We ran r2SCAN meta-GGA on AlB2-type LuB2 in P6/mmm and found that its formation energy is -0.75 eV/atom.
We ran MS2 on Li2SO4·H2O in P21 and found that its lattice constant a is 5.460 Å, its lattice constant b is 4.834 Å, its lattice constant c is 8.143 Å and its cell angle β is 107.08 degrees. In the lab, it shows a = 5.448, b = 4.834, c = 8.141 Å (single crystal, 90 K, single-crystal X-ray diffraction, on the paper's own axes).